With r2SCAN+U, we obtain for Cu2CoSiO5 (C2/m) a formation enthalpy of -1.66 eV/atom.

With r2SCAN, we obtain for orthorhombic Pd3Pb2As (Cmc2_1, No. 36) a formation enthalpy of -0.36 eV/atom.

With r2SCAN, we obtain for orthorhombic NpCoSi (Pnma, No. 62) a formation enthalpy of -0.55 eV/atom.

With r2SCAN+U, we obtain for triclinic Li2VIO7 (P-1, No. 2) a formation enthalpy of -1.55 eV/atom.

With r2SCAN+U, we obtain for layered LiCoO2 (R-3m) (no spin) a formation enthalpy of -1.70 eV/atom. In experiments on LiCoO2 (R-3m), the formation enthalpy is -679.6 kJ/mol (powder, 300 K).

With r2SCAN+U+rVV10, we obtain for orthorhombic manganese uranate (Imma, No. 74) a formation enthalpy of -2.95 eV/atom.

Calculations on tetragonal LaRhGe (P4/nmm, No. 129) with PBE yield a formation enthalpy of -0.76 eV/atom.

Calculations on triclinic (PHF2)(PF3) (P1, No. 1) with r2SCAN+D4 yield a formation enthalpy of -2.01 eV/atom.

Calculations on monoclinic CuOsO4 (P2/c, No. 13) with r2SCAN yield a formation enthalpy of -0.96 eV/atom.

With r2SCAN, we obtain for orthorhombic CaFe2SiN4 (Pmn2_1, No. 31) a formation enthalpy of -0.75 eV/atom.

Calculations on Ir2Zn2In (P-3m1) with r2SCAN yield a formation enthalpy of -0.06 eV/atom.

With r2SCAN, we obtain for trigonal BaAlBO4 (P31c, No. 159) a formation enthalpy of -3.09 eV/atom.

Calculations on rhombohedral VMnNi2Sb2 (R3m, No. 160) with r2SCAN yield a formation enthalpy of -0.32 eV/atom.

Calculations on rhombohedral CdZnTe2 (R3m, No. 160) with rev-vdW-DF2 yield a formation enthalpy of -0.39 eV/atom.

With r2SCAN, we obtain for parakeldyshite (Na2ZrSi2O7) (P-1) a formation enthalpy of -3.00 eV/atom. In experiments on it, the formation enthalpy is -865.93 kcal/mol (298 K).

Calculations on tetragonal ThAlGe (I4_1md, No. 109) with r2SCAN yield a formation enthalpy of -0.60 eV/atom.

Calculations on tetragonal Li4Zn3O5 (I-4m2, No. 119) with PBE yield a formation enthalpy of -1.62 eV/atom.

Calculations on T-gadolinium tantalate with r2SCAN yield a formation enthalpy of -3.50 eV/atom.

With r2SCAN, we obtain for monoclinic KAuSe2 (P2/m, No. 10) a formation enthalpy of -0.66 eV/atom.

Calculations on cubic Co2MnSn (Fm-3m, No. 225) with r2SCAN yield a formation enthalpy of -0.13 eV/atom. Experiment gives it a formation enthalpy of -62.41 kJ/mol (powder, 298 K, high-temperature direct synthesis calorimetry).

Calculations on MnTiN2 (I41/amd) with r2SCAN yield a formation enthalpy of -1.24 eV/atom.

With r2SCAN+rVV10, we obtain for orthorhombic Mg3TeSe2 (Imm2, No. 44) a formation enthalpy of -1.30 eV/atom.

Calculations on AgMg(SO4)2 (C2/m) with r2SCAN yield a formation enthalpy of -1.57 eV/atom.

With r2SCAN+rVV10, we obtain for trigonal PbMg2Se3 (P-3m1, No. 164) a formation enthalpy of -1.17 eV/atom.